1. CeScSi (I4/mmm): r²SCAN (remark: doubtful: the cell isn't fully relaxed) formation energy from the elements -0.64 eV per atom
2. monoclinic CuPtAg4 (C2/m): PET-MAD-S 1.6 (machine-learned potential) formation energy from the elements 0.03 eV per atom
3. monoclinic ordered Ga0.25Al0.75As0.5P0.25Sb0.25 (Cm): PET-OMat-S (machine-learned potential) formation energy from the elements -0.36 eV per atom
4. Pt2CuAl (Cmmm): optPBE-vdW formation energy from the elements -0.66 eV per atom
5. monoclinic FrK2I2Br (Cm): r²SCAN formation energy from the elements -1.89 eV per atom
6. tetragonal LaCuAl3 (I4mm): SOGGA formation energy from the elements -0.45 eV per atom
7. orthorhombic HfTa2C2 (Immm): r²SCAN+SOC formation energy from the elements -0.81 eV per atom
8. Ni2In-type Co2Ge: PBEsol formation energy from the elements -0.16 eV per atom
9. rhombohedral SnBi2Te4 (R-3m): SCAN+rVV10 formation energy from the elements -0.17 eV per atom; vs measured: formation enthalpy -170.5 kJ/mol (298 K, EMF)
10. tetragonal Zr2Ga (I4/mcm): MACE-MPA-0 (machine-learned potential) formation energy from the elements -0.47 eV per atom; vs measured: formation enthalpy -160 kJ/mol (give or take 0.022, by direct synthesis calorimetry)
11. HfMnRu2 (P4/mmm): optB86b-vdW (remark: doubtful: it includes the strain energy of another functional's geometry) formation energy from the elements -0.32 eV per atom
12. trigonal W5TiN6 (P3m1): PET-OMat-S (machine-learned potential) formation energy from the elements -0.34 eV per atom
13. rhombohedral MgCrH6 (R-3): MS-PBEl (remark: doubtful: it includes the strain energy of another functional's geometry) formation energy from the elements 0.33 eV per atom
14. trigonal CoCu2In2 (P3m1): optPBE-vdW formation energy from the elements 0.13 eV per atom
15. InAl4Sb3As2 (R3m): WC (remark: doubtful: it includes the strain energy of another functional's geometry) formation energy from the elements -0.21 eV per atom
16. monoclinic Fr2Li3I5 (C2/m): r²SCAN formation energy from the elements -1.64 eV per atom
17. SnAs (C2/m): rev-vdW-DF2 (remark: doubtful: it includes the strain energy of another functional's geometry) formation energy from the elements -0.05 eV per atom
18. chalcopyrite CuInS2 (I-42d): PET-OMAD-S (machine-learned potential) formation energy from the elements -0.51 eV per atom; vs measured: formation enthalpy -222 kJ/mol, or -0.574 eV per atom (give or take 0.034, from 902 to 1,110 K, by Knudsen-cell mass spectrometry)
19. RbScIn2Cl6 (R3): mBEEF (remark: doubtful: it includes the strain energy of another functional's geometry) formation energy from the elements -1.79 eV per atom
20. trigonal GeGaAsS (P3m1): r²SCAN+rVV10 (remark: doubtful: it includes the strain energy of another functional's geometry) formation energy from the elements -0.41 eV per atom
21. orthorhombic Ca2IrRhN2 (Pmmm): rMS-RPBEl formation energy from the elements -0.43 eV per atom
22. Mg6In2N (Fm-3m): HSE06 formation energy from the elements -0.24 eV per atom
23. trigonal PbMn2O6 (P-31m): PBEsol (remark: not the ground state) formation energy from the elements -1.49 eV per atom
24. MnOs2Al3 (Cmmm): r²SCAN formation energy from the elements -0.48 eV per atom
25. monoclinic ordered MgAl1.5In0.5O4 (Cm): MACE-MPA-0 (machine-learned potential) formation energy from the elements -2.71 eV per atom
26. tetragonal Sc2Pd4ZnGa (P4/mmm): WC (remark: doubtful: it includes the strain energy of another functional's geometry) formation energy from the elements -0.84 eV per atom
27. Ga2Al3O8 (C2/m): r²SCAN formation energy from the elements -2.61 eV per atom
28. tetragonal CaIn2Se4 (I422): r²SCAN formation energy from the elements -1.08 eV per atom
29. monoclinic C2HgN2Se2 (P2_1/c): BEEF-vdW formation energy from the elements 0.32 eV per atom
30. tetragonal Zr2CuGe (P4/mmm): rSCAN (remark: doubtful: it includes the strain energy of another functional's geometry) formation energy from the elements -0.43 eV per atom
31. monoclinic WTaGeSi3 (Cm): LDA (remark: doubtful: it includes the strain energy of another functional's geometry) formation energy from the elements -0.38 eV per atom
32. Sr4SnTe5 (R-3m): PBEsol formation energy from the elements -1.43 eV per atom